Simulation summary

Q: What does PBEsol give for InBAs₂ in P3m1?
A: The lattice constant a is 3.764 Å, the lattice constant c is 6.573 Å, the density is 5.671 g/cm³, the mean distance to the nearest neighbour is 2.228 Å and the shortest distance between two atoms is 2.063 Å.

Q: What does PBEsol give for the (110) surface of zinc-blende BP in F-43m (8.0 Å film)?
A: The electron affinity is 5.2 eV.

Task: estimate the PBE result for a (101̄0)-oriented film of NbN (roughly 8 Å in thickness, outermost Nb sites occupied by Hf).
Answer: density of states within about 0.2 eV of the Fermi level 0.375 states/eV per atom

Q: What does rev-vdW-DF2 give for a neutral Li interstitial defect (Liᵢ) in α-PbO (32-atom supercell) (remark: doubtful: the moment doesn't fit the electron count, so bands are partly filled on this k-mesh)?
A: The net spin moment of the cell is 0.831 μB and the largest spin moment on one atom is 0.039 μB.

Q: What does PBE give for a neutral N vacancy (V_N) in TiN (32-atom supercell)?
A: The density of states within about 0.4 eV of the Fermi level is 0.434 states/eV per atom.

Task: estimate the MEAM (force field) result for CSi₃ (112̄0) in P3m1 (film 6.8 angstroms in thickness).
Answer: surface energy 1.9 J/m2

Q: What does PBEsol give for Sr₂HfRuO₆ in I4/m?
A: The formation energy is -2.7 eV/atom.

Task: estimate the WC result for LiAg₃ (100) in I4/mmm (film 4.0 angstroms in thickness).
Answer: work function 4.1 eV

Q: What does vdW-DF-cx give for a neutral Cu-on-S antisite defect (Cu_S) (next to 3 Cu) in Na₂CuTiS₄ in P6̄m2 (pure-element reservoirs, 32-atom supercell) (remark: doubtful: it includes the strain energy of another functional's geometry)?
A: The formation energy is 3.7 eV.

Task: estimate the PBEsol result for a neutral H interstitial defect (Hᵢ) in CdMgSSe in R3m (28-atom supercell) (remark: doubtful).
Answer: net spin moment of the cell 0.092 μB and largest spin moment on one atom 0.015 μB

Q: What does PBEsol give for La₂SO₆ (001) in C2/c (film 11.9 angstroms in thickness)?
A: The mean distance to the nearest neighbour is 1.848 Å, the distance between the film's outermost nuclei is 10.45 Å and the shortest distance between two atoms is 1.474 Å.

Q: What does PBEsol give for WMoN₂ (100) in Imm2 (film 4.3 angstroms in thickness)?
A: The density of states within about 0.2 eV of the Fermi level is 0.668 states/eV per atom.

Q: What does r2SCAN give for HfCo₂ in Fd3̄m?
A: The density of states within about 0.4 eV of the Fermi level is 0.714 states/eV per atom.

Task: estimate the HSE06@PBE result for a two-dimensional structure of Sn₂S₃Se in C2/m (1L) (remark: doubtful).
Answer: electron affinity 5.1 eV

Q: What does optB88-vdW give for AgBeP in P4/nmm?
A: The density of states within about 0.4 eV of the Fermi level is 0.063 states/eV per atom.

Task: estimate the PBEsol result for a neutral In vacancy (V_In) in Y₃InN₄ in R3̄m (+1.2% biaxial strain in the (0001) plane (cubic {111}), 32-atom supercell) (remark: doubtful).
Answer: net spin moment of the cell 1.063 μB

Task: estimate the PBEsol+D3 result for BiSbSe2Te in R-3m.
Answer: calculated smallest direct gap 0.314 eV
As measured, BiSbSe2Te (alloy, R-3m) has a band gap of 0.26 eV (5 K, onset of infrared transmittance).

Q: What does PBEsol give for the (11-20) surface of CoPd in R-3m (7.9 Å film)?
A: The magnetic moment is 1.1 μB/atom.

Task: estimate the TPSS result for a sheet of Hf2ZrS2Se4 in Cm (1 layer).
Answer: hole mass (harmonic mean over directions) 0.207 m_e

Task: estimate the AM05 result for PtCuAl₄ in R3̄m.
Answer: density of states within about 0.2 eV of the Fermi level 0.345 states/eV per atom

Task: estimate the EAM (force field) result for FeCu5PtNi in Amm2.
Answer: bulk modulus 137 GPa

Task: estimate the r2SCAN result for Si₃CGe₂ in P3m1.
Answer: density of states within about 0.4 eV of the Fermi level 0.111 states/eV per atom

Task: estimate the PBE+D3(BJ) result for a two-dimensional structure of Pt₂S₂SeTe in P3m1 (3-layer slab).
Answer: cleavage energy 0.8 J/m2

Q: What does PBEsol give for Al on the Ge site (Al_Ge) (site 1 of 9) in Ge₃Si in P1 (1 out of 27)?
A: The lattice constant a is 3.973 Å, the lattice constant b is 7.961 Å, the lattice constant c is 8.888 Å, the mean distance from the doped site to its 4 nearest neighbours is 2.449 Å and the change in volume per atom is 0.335 %.

Task: estimate the r2SCAN result for the (110) surface of CsCl-type RuSi in Pm-3m (8.2 Å film).
Answer: work function 4.9 eV

Task: estimate the r2SCAN result for 3C-SiC.
Answer: calculated band gap 1.7 eV
As measured, it has a band gap of 2.4 eV (3C, 300 K).

Q: What does PBE give for wurtzite InP (101̄0) (film 10.7 angstroms in thickness) (remark: doubtful: it includes the strain energy of another functional's geometry)?
A: The surface energy is 0.5 J/m2.
When InP (F-43m) is measured, the surface energy is 0.86 J/m² (single crystal, (110) face, indentation bend fracture).

Q: What does optB88-vdW give for Hf on the Ti site (Hf_Ti) in B27-TiB (x_Hf = 6.25%)?
A: The density of states within about 0.4 eV of the Fermi level is 0.538 states/eV per atom.

Task: estimate the revPBE+D3(BJ) result for a two-dimensional structure of SbAsI₆ in R3 (1L).
Answer: ionization potential 5.9 eV

Task: estimate the PBEsol result for Al on the Zn site (Al_Zn) (site 4 of 5) in MgZn₅O₆ in Cm (1 out of 15).
Answer: calculated widest gap near the Fermi level 1.083 eV and calculated gap between filled and empty levels 0.000 eV

Task: estimate the PBE+D3(BJ) result for CaCdSn₄Cu₂O₈ in I4mm.
Answer: formation energy -1.2 eV/atom

Task: estimate the PBEsol result for a (100)-oriented film of ZrTiSi₂ (about 10 Å thick, orientation given in the ordered crystal's axes, with niobium in place of the outermost zirconium).
Answer: work function 4.1 eV